Computed values

Within r2SCAN+rVV10, cubic Nd2Zr2O7 in #227 is found to have a longitudinal speed of sound of 6.95 km/s, a transverse speed of sound of 3.87 km/s and a Debye temperature of 535 K. When it is measured, the Debye temperature is 514 K (pyrochlore, powder, calorimetric, heat capacity). cubic BaTiO3 was studied in HSE06+D3, where its bulk modulus equals 198 GPa. When it is measured, the bulk modulus is 200 GPa (cubic perovskite). Within vdW-DF3-opt2, half-Heusler MnNiSb in #216 is found to have an energy of formation of -0.15 eV per atom. trigonal Ca(OH)2 in #164 was studied in PBE0, where its bulk modulus equals 29 GPa. Measurements on it find a bulk modulus of 33 GPa. CaFeSi2O6 in C2/c was studied in optB88-vdW, where its energy of formation equals -2.73 eV per atom. Measurements on it find a formation enthalpy of -2843.4 kJ/mol (hedenbergite, 298 K). Within RPBE, tetragonal TbVO4 in #141 is found to have a bulk modulus of 113 GPa. When it is measured, the bulk modulus is 122 GPa (zircon, powder, 300 K, high-pressure synchrotron XRD). cubic EuF2 in #225 was studied in rVV10 (remark: the same as its TO mode, since it is a metal in this method), where its LO phonon at Γ equals 180 cm⁻¹. When EuF2 (Fm-3m) is measured, the zone-centre LO phonon is 347 cm⁻¹ (fluorite, 298 K). Zr2Co in I4/mcm was studied in r2SCAN+rVV10 (remark: in its own antiferromagnetic order), where its net moment equals 0.00 μB per atom. Within r2SCAN+rVV10, PbBi2S4 in Pnma is found to have an isotropic shear modulus of 22.5 GPa, an isotropic Young's modulus of 55.1 GPa, an isotropic Poisson's ratio of 0.226, an elastic constant C11 of 38.3 GPa, an elastic constant C12 of 30.0 GPa and an elastic constant C13 of 3.1 GPa. Within r2SCAN+D3, cyanospinel K2Zn(CN)4 is found to have an elastic constant C33 of 27.1 GPa, an elastic constant C44 of 3.2 GPa and an elastic constant C66 of 3.2 GPa. NbN in Fm-3m was studied in revPBE, where its energy of formation equals -0.81 eV per atom. When NbN (phase not stated) is measured, the formation enthalpy is -236.4 kJ/mol (298.15 K). orthorhombic CrB in #63 was studied in vdW-DF2, where its spin moment of Cr equals 0.00 μB. Within PET-MAD (a learned potential that was trained on r2SCAN), at its own relaxed structure and not DFT's, orthorhombic KCN in #59 is found to have a volume of 22.8 Å³ per atom. LiH in Fm-3m was studied in AM05, where its TO phonon at Γ equals 611 cm⁻¹. In experiments on it, the zone-centre TO phonon is 583.97 cm⁻¹. Within r2SCAN+D3, B1 RbCl is found to have a lattice constant a of 6.562 Å. Experiment gives it a = 6.58 Å (rock-salt, 298 K). Within HSE06+D3, antifluorite Rb2O is found to have a volume of 24.0 Å³ per atom. As measured, Rb2O (Fm-3m) has a volume of 25.52 Å³/atom (diffraction). Within DFT (r2SCAN), orthorhombic BaHo2ZnO5 in #62 (r2SCAN-D4 optimized structure) (remark: of the electrons alone, at long wavelengths) is found to have a refractive index of 2.05 and a birefringence of 0.0200. HgF in I4/mmm was studied in hybrid DFT (HSE06), where its computed least direct gap equals 3.88 eV. Within HSEsol, wurtzite AlN in P63mc is found to have a bulk modulus of 217 GPa. In experiments on it, the bulk modulus is 194 GPa (4-coordinated). A15 Cr3Ga in #223 was studied in BEEF-vdW, where its volume equals 12.2 Å³ per atom. In the lab, Cr3Ga (Pm-3n) shows a volume of 12.58 Å³/atom (diffraction). alpha-PdSn2 was studied in rVV10, where its volume equals 23.2 Å³ per atom. In experiments on it, the volume is 21.37 Å³/atom (diffraction). ilmenite NaBiO3 in #148 was studied in HSEsol, where its lattice constant a equals 5.522 Å and its lattice constant c equals 15.886 Å. As measured, it has a = 5.567, c = 15.989 Å (ilmenite, powder neutron diffraction). tetragonal TbB4 in #127 was studied in HSE06+D3, where its bulk modulus equals 197 GPa. In the lab, it shows a bulk modulus of 176.1 GPa (powder, 295 K, diamond-cell XRD to 10 GPa). BaAg2SnS4 in I222 was studied in PBE+D3, where its volume equals 24.5 Å³ per atom. In the lab, BaAg2SnS4 (I222) shows a volume of 24.78 Å³/atom (diffraction).